First-principles data

HSEsol, of the electrons alone, at long wavelengths predicts that ordered Mg0.75Cd0.25Te2 (space group R-3, no. 148) has a birefringence of 0.109 and a real part of the refractive index of 3.049.

r2SCAN+rVV10 gives lead sulfide (001) (space group P4/ncc, no. 130) a specific surface energy of 0.2 J/m2.

DFT-PBEsol predicts that HfTeS (space group P-3m1, no. 164) has a logarithmic average phonon frequency ω_log of 13.5 meV and a λep⟨(ħω)²⟩ of 118 meV².

DFT (r2SCAN) predicts that SnAuPt4Y5Sb4 (space group I-4, no. 82) has a shear modulus of 49.2 GPa and a Young's modulus E of 127 GPa.

hybrid DFT (HSE06) predicts that potassium cobalt oxide (KCoO2) (space group P4/nmm, no. 129) (temperature: 300) has a 4-phonon scattering normalised by total scattering for heat-transporting modes at room temperature (phonon Boltzmann equation, HSE06 hybrid DFT) of 12.0 % and a κ-weighted median phonon MFP (HSE06, BTE, 300 K) of 20.7 nm.

r2SCAN+U predicts that mercury ferrite (space group Fd-3m, no. 227) has a K0 of 165 GPa.

DFT (r2SCAN) gives the (110) facet of strontium lanthanum oxide (Sr21La6O26) (space group Immm, no. 71) a workfunction of 2.9 eV.

r2SCAN+rVV10 gives scandium magnesium antimonide (ScMgSb) (space group P4/nmm, no. 129) a ΔEf of -0.7 eV per atom.

DFT (r2SCAN) gives Ti2N2F (space group I4/mmm, no. 139) a volume per atom of 10 Å³ per atom.

r2SCAN, from the Fermi surface gives NiAs-type NiTe (space group P63/mmc) an average Drude plasma frequency of 4.76 eV.

DFT (r2SCAN) predicts that ordered Hf0.75Ti0.25N (01-15) (space group R-3m, no. 166) has a workfunction of 3.0 eV.

DFT (r2SCAN) gives copper manganese sulfide (CuMnS2) (space group I-42d, no. 122) a net magnetization of 1.0 μ_B/atom.

DFT (r2SCAN) predicts that Zr3ON (space group R-3, no. 148) has a ΔEf of -2.0 eV per atom.

PBEsol, quasi-harmonic to first order predicts that zircon-type yttrium arsenate has an αL (directional mean, 300 K, PBEsol) of 3.8 ppm/°C, a linear thermal expansivity α averaged from 300 K to 1000 K using the PBEsol functional of 5.0 ppm/°C, a thermodynamic Gruneisen parameter γth from PBEsol at room temperature of 0.63 and a (∂P/∂T)_V at room temperature from PBEsol of 1.48 MPa/K.

r2SCAN0 gives Rb2Si4O9 (space group P-1, no. 2) a volume per atom of 17 Å³ per atom.

a learned potential, quasi-harmonic to first order, on a structure that the potential relaxed and DFT didn't gives copper manganese aluminum telluride (CuMn2AlTe4) (space group I-42m, no. 121) an average linear thermal expansion coefficient at room temperature (machine-learning potential) of 6.1 ppm/°C, an average linear CTE (300–1000 K, MLIP) of 6.5 ppm/°C, an average Grüneisen parameter at room temperature from a machine-learning potential of 0.65, a thermal pressure coefficient at room temperature from a machine-learning potential of 0.88 MPa/K, a linear thermal expansion coefficient along the a axis at room temperature from a machine-learning potential of 8.9 ppm/°C and a MLIP-predicted axial thermal expansion coefficient αb at room temperature of 8.9 ppm/°C.

DFT (r2SCAN) gives vanadium beryllium carbide (V4Be2C5) (space group P-3m1, no. 164) a crystallographic density Dx of 5.12 g/cm^3, an energy above the convex hull of competing phases of 68 meV atom⁻¹, a cohesive energy of 6.30 eV per atom and a N(EF) of 0.26 per eV per atom.

self-consistent phonons (a learned potential corrected by r2SCAN, on DFT's structure as the potential relaxed it when warm) gives Sc2Si4O11 (space group P-1, no. 2) (temperature: 300) a minimum static SCPH frequency in the supercell at room temperature with a machine-learned potential corrected to r2SCAN of 47 cm^-1, a lowest static phonon frequency among unit-cell-doubling modes at room temperature from SCPH using an r²SCAN-corrected interatomic potential of 49 cm^-1, a static SCPH frequency of the lowest zone-center optical mode at room temperature using an r2SCAN-corrected MLIP of 54 cm^-1, a static frequency of the softest zone-centre optic mode, when that mode is polar, from SCPH at room temperature using an r²SCAN-corrected interatomic potential of 54 cm^-1, an anharmonicity score σ^A with quantum zero-point fluctuations at room temperature from SCPH using an r2SCAN-corrected machine-learned potential of 0.19 and a SCPH volume V at room temperature with an interatomic potential corrected to the r2SCAN level of 11.56 Å³ per atom.

DFT (r2SCAN) gives InBi (space group P4/mmm) a ΔEf of 0.1 eV per atom.

DFT (r2SCAN) predicts that the (101) surface of CuAg2Ge2Si3P6 (space group I-42m) (remark: may be polar) has a specific surface energy of 1.0 J/m2.

DFT (r2SCAN) gives Os6Sc6Ge3SiB2 (space group P-6, no. 174) a shear modulus of 122 GPa and a Young's modulus E of 301 GPa.

AMSET without the carriers' screening of phonons (r2SCAN's bands fitted to HSE06's, with spin-orbit coupling) predicts that magnesium polonide (space group P63mc, no. 186) has a relative contribution of polar optical phonons to electron scattering in the pure crystal at 900 K of 95 %, a thermoelectric power factor (PF) anisotropy ratio, best/worst axis, with electron doping optimised for the best axis (AMSET, T = 900 K) of 1.1, an n-type PF_max at 900 K (AMSET, best axis) of 5.2 μW/(cm K²), an electrical conductivity at an electron concentration of 10¹⁹ cm⁻³ and 900 K (AMSET) of 205 S/cm and an AMSET carrier mobility at an n-type doping level of 10¹⁹ cm⁻³ and T = 900 K of 128 cm2/V·s.

r2SCAN+U gives GaCrF6 (space group P312) a K0 of 90 GPa.

r2SCAN+rVV10 gives Cs2N4O3 (space group P-421m, no. 113) a crystallographic density Dx of 3.65 g/cm^3, an energy above the convex hull of competing phases of 43 meV atom⁻¹ and a cohesive energy of 4.00 eV per atom.

Boltzmann equation in PET-MAD, on a structure that the potential relaxed and DFT didn't predicts that InCsSb2As2 (space group C2221, no. 20) (temperature: 300) has a MLIP-BTE fraction of phonon thermal conductivity arising from intermode tunneling at room temperature of 7.07 %, a 4ph share of the total scattering rate of heat-carrying phonons at room temperature (phonon BTE with an ML potential) of 14.9 %, a Λ at κ_cum/κL = 0.5 (MLP-based phonon BTE, 300 K) of 14.0 nm, a 300 K lattice thermal conductivity (LTC) along a from the Peierls–Boltzmann equation using a machine-learned potential of 1.28 W m-1 K-1, a lattice thermal conductivity along the b axis at room temperature from the Boltzmann transport equation with a machine-learning potential of 0.79 W m-1 K-1 and a κL along c at room temperature (MLIP-BTE) of 0.24 W m-1 K-1.

DFT-PBEsol predicts that Ti5O3N4 (space group C2/m, no. 12) has a ΔEf of -2.2 eV per atom.

Boltzmann equation in PET-MAD, on a structure that the potential relaxed and DFT didn't predicts that TaBO4 (space group I41/amd) (temperature: 300) has an orientationally averaged κph at room temperature from the BTE with MLIP force constants of 40.60 W m-1 K-1, a phonon thermal conductivity in the direction of highest conductivity at room temperature from Boltzmann transport calculations with an ML potential of 46.67 W m-1 K-1, a smallest principal value of the MLIP-based BTE lattice thermal conductivity tensor at room temperature of 37.57 W m-1 K-1, a ratio of largest to smallest principal lattice thermal conductivity at room temperature from the phonon Boltzmann equation with a machine-learnt potential of 1.24, an orientation-averaged phonon thermal conductivity at room temperature excluding phonon-isotope scattering (BTE with MLIP force constants) of 40.75 W m-1 K-1 and a mean relative phonon linewidth at room temperature (BTE, machine-learning potential) of 0.69 %.

Boltzmann equation in PET-MAD, on a structure that the potential relaxed and DFT didn't gives yttrium phosphate (space group P6222, no. 180) (temperature: 300) an orientationally averaged κph at room temperature from the BTE with MLIP force constants of 3.20 W m-1 K-1, a phonon thermal conductivity in the direction of highest conductivity at room temperature from Boltzmann transport calculations with an ML potential of 4.42 W m-1 K-1, a smallest principal value of the MLIP-based BTE lattice thermal conductivity tensor at room temperature of 2.60 W m-1 K-1, a ratio of largest to smallest principal lattice thermal conductivity at room temperature from the phonon Boltzmann equation with a machine-learnt potential of 1.70, an orientation-averaged phonon thermal conductivity at room temperature excluding phonon-isotope scattering (BTE with MLIP force constants) of 3.23 W m-1 K-1 and a mean relative phonon linewidth at room temperature (BTE, machine-learning potential) of 2.19 %. In the lab, YPO4 (I41/amd) shows a thermal conductivity of 12.02 W/(m K) (polycrystal, 98% dense, 293 K, from thermal diffusivity and specific heat).

HSE06+D3 predicts that ordered In0.5Ga0.5Te (space group R3m, no. 160) has a volume per atom of 31 Å³ per atom.

DFT (r2SCAN) predicts that Y2ZnS (space group Cmcm) has a current spin polarization P (majority minus minority) of 0.00 %, a smallest principal plasma frequency of 2.42 eV, a largest principal plasma frequency of 3.77 eV, a ρλ figure of merit of 19.7 10⁻¹⁶ Ω m², a resistivity × electron MFP, best axis of 15.9 10⁻¹⁶ Ω m² and a highest ρλ among the transport axes of 30.2 10⁻¹⁶ Ω m².

r2SCAN+rVV10 gives Sn2PbGeTe4 (31-1) (space group Cm, no. 8) a specific surface energy of 0.3 J/m2.

HSE06+D3 gives MgSb2I2 (space group R3m, no. 160) a computed band gap Eg of 1.5 eV.